Calculations on Y2ScInN4 (I4/mmm) with WC yield a me* of 0.11 mₑ.
Calculations on InN2Sc (Fd-3m) with SevenNet-l3i5+D3(BJ) (machine-learned potential) yield an aggregate shear-wave velocity VS of 3.679 km s⁻¹ and an elastic Debye temperature θD of 533.2 K.
Calculations on Pb3Ti2SnO9 (P4/mmm) with MACE-MPA-0 (machine-learned potential) (remark: without LO-TO splitting) yield a maximum zone-center phonon frequency (no LO-TO splitting) of 743 1/cm.
With SevenNet-0 (machine-learned potential), we obtain for As2CrKS7 (C2) (+1.6% biaxial strain in the (001) plane) an E_strained − E_unstrained of 1.819 meV atom⁻¹ and an average of the two in-plane principal stresses (tension taken as positive) of 0.660 GPa.
Calculations on HfN6Nb2Ti3 (P3m1) with MACE-MPA-0 (machine-learned potential) yield a volume per atom of 10 Å3/atom.
With DFT (PBEsol), we obtain for Mg2H2SiO5 (Imm2) a formation energy of -2.3 eV/atom.
Calculations on TaW5 (Cmmm) with EAM (force field) yield a volume per atom of 16 Å3/atom.
Calculations on AgAu7 (Fm-3m) with EAM (force field) yield a Hill-averaged shear modulus GH of 29.87 GPa, an aggregate Young's modulus Y (VRH) of 84.43 GPa, an elastic stiffness coefficient c11 of 183.0 GPa, an elastic stiffness coefficient c12 of 151.3 GPa, an elastic stiffness coefficient c44 of 45.62 GPa and a VRH Poisson's ratio of 0.413.
Calculations on GeNi3PtSi3 (Pm) with MACE-MPA-0 (machine-learned potential) yield a K0 of 158 GPa.
With DFT (PBEsol), we obtain for LaOs3Si2 (P6/mmm) (+1% uniaxial strain along [11-20]) a volume per atom of 17 Å3/atom.
Calculations on PtSi4Ta2W (Pm) with DFT (LDA) (remark: doubtful: it includes the strain energy of another functional's geometry) yield a formation energy of -0.2 eV/atom.
In the lab, PtS2 (P-3m1) shows a highest zone-centre phonon of 343 cm⁻¹ (film, Raman). With r²SCAN+rVV10, we obtain for 1T-PtS2 (P-3m1) (on the lattice of PtSe2) (remark: doubtful: it relaxed to a cell whose proportions differ from the given one's by over 8%; without LO-TO splitting) a maximum zone-center phonon frequency (no LO-TO splitting) of 314 1/cm.
With DFT (PBE), we obtain for CdS3Sn2 (P-3m1) (remark: doubtful: the gap is so narrow that the bands may be inverted) a directional harmonic mean hole mass ⟨1/mh*⟩⁻¹ of 0.357 mₑ.
Calculations on a 2D form of Cu2S4W with hybrid DFT (HSE06) yield a theoretical VBM–CBM gap of 2.3 eV.
Experiment gives Te (P3121) a volume of 33.99 Å³/atom (diffraction). Calculations on Te (P4/mmm) with r²SCAN+D3(BJ) yield a volume per atom of 32 Å3/atom.
With DFT (PBE), we obtain for AsGa2P (P3m1) a directional harmonic mean hole mass ⟨1/mh*⟩⁻¹ of 0.136 mₑ.